First-principles data

crystal & space group & case & method & remark & result & measured \\
\hline
Hf1 O6 Ru1 Sn2 & No. 12 & - & PBE & - & total magnetic moment per atom 0.20 μB per atom & - \\
Pt$_3$CoSi$_4$ & P2$_1$/m, no. 11 & +3% (010) biaxial strain & TPSS & - & D(E) averaged from about 0.4 eV below to about 0.4 eV above E$_F$ 0.281 states/eV per atom; energy relative to the unstrained structure 17.54 meV/atom; mean in-plane stress σ$_∥$ (positive = tensile) 6.051 GPa & - \\
ordered In$_{0.2}$Al$_{0.8}$As$_{0.8}$Sb$_{0.2}$ & Imm2, no. 44 & - & MACE-MPA-0 (machine-learned potential) & - & bulk modulus B$_0$ 66 GPa & - \\
ordered InSe$_{0.25}$S$_{0.75}$ & Pm, no. 6 & - & PBE+SOC & - & calculated minimum direct band gap 1.467 eV & - \\
ordered Sn$_{0.5}$Ge$_{0.5}$S$_{1.5}$Se$_{0.5}$ & P1, no. 1 & -1.5% (001) biaxial strain & PBEsol & - & calculated bandgap 1.67 eV & - \\
Ba$_2$CaWO$_6$ & I4/m, no. 87 & - & PBE & doubtful: it includes the strain energy of another functional's geometry & E$_{form}$ -2.77 eV/atom & - \\
ordered Sc$_{0.5}$In$_{0.5}$N & R-3m, no. 166 & -1.5% uniaxial strain parallel to [0001] & PBEsol & - & atomic volume 11.7 Å^3/atom & - \\
MnRuAs & P-62m & +1.5% biaxial strain in the (0001) plane & LAK & - & total magnetic moment per atom 1.49 μB per atom & unstrained MnRuAs (P-62m): saturation moment per atom 1.32 μB (powder, saturation magnetization) \\
ordered W$_{0.5}$Mo$_{0.5}$N & Pmm2, no. 25 & +1.5% [010] uniaxial strain, lateral dimensions fixed & r²SCAN+rVV10 & - & D(E) averaged from about 0.2 eV below to about 0.2 eV above E$_F$ 0.507 states/eV per atom; mean Fermi velocity ⟨v$_F$⟩ 5.472 10⁵ m/s; energy relative to the unstrained structure 5.197 meV/atom; axial stress under uniaxial loading (tensile positive) 10.95 GPa & - \\
PbSi$_4$Ge$_5$ & I-4m2, no. 119 & -2% (001) biaxial strain & PET-OMAD-S (machine-learned potential) & - & energy relative to the unstrained structure 5.745 meV/atom; mean in-plane stress σ$_∥$ (positive = tensile) -2.098 GPa & - \\
ScNi$_6$C$_2$Te$_2$ & Pm, no. 6 & -1.2% (100) biaxial strain & MACE-MPA-0 (machine-learned potential) & - & atomic volume 14.4 Å^3/atom & - \\
hexagonal InGaO$_3$ & - & - & PBEsol & - & total (electronic + ionic) dielectric constant 12.6 & - \\
HfCoSiGe & Pm, no. 6 & - & PBEsol & - & crystal density 9.371 g/cc; average nearest-neighbor distance 2.410 Å; lattice parameter a 5.552 Å; b 3.696 Å; lattice parameter c 5.853 Å; lattice angle β of the conventional cell 93.67 ° & - \\
Y3Sc2AlN6 & P3m1 & - & PBE & - & atomic volume 12.6 Å^3/atom & - \\
PbVGe$_2$ & P3m1, no. 156 & constrained to the PbSiGe$_2$ lattice & r2SCAN & doubtful & D(E) averaged from about 0.4 eV below to about 0.4 eV above E$_F$ 0.562 states/eV per atom; DOS spin polarization near E$_F$ 17.37 %; maximum spin magnetic moment on a single atom 1.591 Bohr magnetons & - \\
VS$_2$ & - & two-dimensional (2D) nanosheet, constrained to the VSe$_2$ lattice & vdW-DF & doubtful & D(E) averaged from about 0.2 eV below to about 0.2 eV above E$_F$ 0.620 states/eV per atom & - \\
GaBP2 & R3m & - & PBE & - & v$_t$ (polycrystal) 4.542 km/s; Debye characteristic temperature from elastic data 591.8 K & - \\
ordered Hf$_{0.5}$Zr$_{0.5}$Se$_2$ & R-3m, no. 166 & +1.5% (0001) biaxial strain & PBE & - & D(E) averaged from about 0.2 eV below to about 0.2 eV above E$_F$ 0.293 states/eV per atom & - \\
ordered MgSn$_{0.5}$Si$_{0.5}$N$_2$ & I-4, no. 82 & (001)-plane biaxial strain: +2%, cell clamped out of plane & PBEsol & - & electron effective mass 0.24 mₑ & - \\
Al2Cu & P-3m1 & +1.2% biaxial strain in the (0001) plane & PBE & - & out-of-plane strain normal to (0001) -0.633 % & - \\
YTi$_2$TaO$_8$ & I-4m2, no. 119 & - & PBE & - & E$_{form}$ -3.04 eV/atom & - \\
CdPbSeTe & Pmm2, no. 25 & - & PBE+D3(BJ) & - & electron effective mass 0.27 mₑ & - \\
Ti4S7Te & Pm & +2% biaxial strain in the (001) plane & PBE+D3(BJ) & - & distance from Ti to its farthest first-shell neighbor 2.533 Å; out-of-plane strain normal to (001) -1.825 % & - \\
double perovskite LiLa$_2$RuO$_6$ & - & -2.25% (010) biaxial strain & PBE & - & total magnetic moment per atom 0.30 μB per atom & - \\